Ca2Ga3 [Immm], (011) surface
functional: r2SCAN
workfunction: 3.7 eV

(112) NiIr<sub>3</sub> surface [I4/mmm]
functional: r2SCAN
workfunction: 5.3 eV

ZrP2O7 [Pnnm]
functional: r²SCAN+rVV10
ε<sub>STH</sub> − ε<sub>VBM</sub>: 2.40 eV
E<sub>ST</sub> (hole): 0.889 eV

ZnNiSi<sub>2</sub>O<sub>6</sub> [C2/c]
functional: r²SCAN+rVV10
V/N: 11 A^3/atom

Rb2MgZnF6 [P4/mmm]
functional: r2SCAN
V/N: 14 A^3/atom

NOF [P2<sub>1</sub>2<sub>1</sub>2<sub>1</sub>], start: r²SCAN
functional: G₀W₀@r²SCAN
lowest direct E<sub>g</sub>^QP (G0W0 from r2SCAN): 7.73 eV
r2SCAN-based G0W0 direct–fundamental gap difference: 0.24 eV

Bi2AsS2 [P-1], (001) surface
functional: r²SCAN+rVV10
ionization energy (IE) calculated with a semilocal XC functional: 5.89 eV
E<sub>vac</sub> − E<sub>CBM</sub> (semilocal DFT): 5.16 eV

Na<sub>2</sub>Mg<sub>5</sub>(PO<sub>4</sub>)<sub>4</sub> [P-1]
functional: a hybrid's calculation of manganese's light (HSE06 ΔSCF on r²SCAN+U's structure, scaled to measurement)
Mn²⁺ emission energy: 1.904 eV

brownmillerite Sr2In2O5 [Ima2]
functional: r²SCAN+rVV10
calculated density: 5.80 g/cm³
ΔE vs. competing phases: 61 meV per atom
cohesive energy (E<sub>coh</sub>): 5.02 eV atom⁻¹

Cs<sub>2</sub>MgBr<sub>4</sub> [Pnma]
functional: a fit to the RPA's screening (on r²SCAN's bands)
range-separation parameter μ: 1.17 Å⁻¹

AgIn2I3 [Pnma]
functional: r²SCAN+rVV10
ΔE<sub>f</sub>: -0.4 eV atom⁻¹

Mg<sub>15</sub>ZnNb<sub>32</sub>O<sub>96</sub> [C2]
functional: HSE06
calculated energy gap including spin-orbit interaction: 5.19 eV

(110) La<sub>3</sub>B<sub>2</sub>N<sub>4</sub> surface [Immm]
functional: r2SCAN
adsorption energy E<sub>ads</sub> of O at the r2SCAN level: -3.05 eV

Li<sub>5</sub>Ca<sub>2</sub>Zn<sub>12</sub> [R-3m]
functional: r²SCAN+rVV10
ΔE<sub>f</sub>: -0.2 eV atom⁻¹

Heusler Ni<sub>2</sub>TiSn
functional: r2SCAN
V/N: 14 A^3/atom
experiment: volume = 14.11 Å³/atom (diffraction)

HfZnAl [Imma]
functional: r2SCAN
majority-minus-minority spin polarisation of the current: 0.00 %
lowest intraband plasma frequency over all polarization directions: 2.97 eV
plasma frequency maximized over polarization directions: 3.33 eV
ρλ: 18.8 10⁻¹⁶ Ω m²
resistivity times electron mean free path along the axis where the product is smallest: 16.9 10⁻¹⁶ Ω m²
resistivity–mean free path product along the least favorable axis: 21.7 10⁻¹⁶ Ω m²

face-centered cubic Ni, ISPIN = 1
functional: r²SCAN+rVV10
V/N: 10 A^3/atom
experiment: Ni (Fm-3m): volume = 10.94 Å³/atom (293 K, diffraction)

Ag<sub>2</sub>ZnSiO<sub>4</sub> [Pc]
functional: r²SCAN+rVV10
bulk modulus: 115 GPa

Hf<sub>2</sub>MoIn [Fm-3m]
functional: r²SCAN+rVV10
net magnetization: 0.0 μB per atom

TaNi<sub>15</sub>Si<sub>24</sub> [P3m1]
functional: r2SCAN
net magnetization: 0.0 μB per atom

Mo5Sb4 [I4/m]
functional: r²SCAN+rVV10
net magnetization: 0.0 μB per atom

Ca<sub>4</sub>YTe<sub>5</sub> [I4/mmm]
functional: r²SCAN+rVV10
elongation of the Wulff polyhedron: 1
equilibrium morphology flatness: 1.05
mean specific surface energy of the Wulff polyhedron: 0.472 J/m2
E<sub>f</sub> of a 5 nm nanoparticle: -1.705 eV atom⁻¹

InNbO<sub>3</sub> [C2/m]
functional: r2SCAN
net magnetization: 0.0 μB per atom

Pd<sub>5</sub>TlAs [P4/mmm]
functional: r2SCAN
calculated density: 11.65 g/cm³
ΔE vs. competing phases: -56 meV per atom
cohesive energy (E<sub>coh</sub>): 4.01 eV atom⁻¹
total DOS at the Fermi energy: 0.16 per eV per atom

CuMg2V2O8 [P21/c]
functional: r²SCAN+U
shear elastic modulus: 61 GPa
Young's modulus E: 156 GPa

Zr5Si4 [P41212]
functional: r2SCAN
calculated density: 5.67 g/cm³
ΔE vs. competing phases: 0 meV per atom
cohesive energy (E<sub>coh</sub>): 6.19 eV atom⁻¹
total DOS at the Fermi energy: 0.52 per eV per atom
experiment: density = 5.682 g/cm³ (X-ray)

AlCr2S4 [Fd-3m]
functional: r2SCAN
remark: the magnetic order is undecided
maximum local moment m<sub>max</sub>: 3.08 Bohr magnetons
magnetization: 0.63 T
absolute spin polarisation at the Fermi level: 85 %
energy by which FM order is favored over the best competing order: 0.0 meV per magnetic atom

AgGaTeS [Cc], P on S's site
functional: the study of a defect (r²SCAN+rVV10, against HSE06's band edges)
ΔE<sub>f</sub> of the defect at midgap under optimal growth conditions for its formation: 0.54 eV

MgZn<sub>3</sub>Se<sub>4</sub> [I-42m]
functional: HSE06
calculated direct gap E<sub>g</sub>^dir: 2.68 eV
calculated energy gap including spin-orbit interaction: 2.54 eV

Ca<sub>5</sub>Ga<sub>6</sub>O<sub>14</sub> [Cmc2<sub>1</sub>]
functional: HSE06
calculated electronic band gap: 4.9 eV

α-PbO<sub>2</sub>
functional: the study of doping limits (r²SCAN+rVV10, against HSE06's band edges)
n-type Fermi-level pinning position below the conduction band edge: -3.151 eV

(10-12) VCrGeC surface [P-3m1], ISPIN = 1
functional: r2SCAN
workfunction: 3.9 eV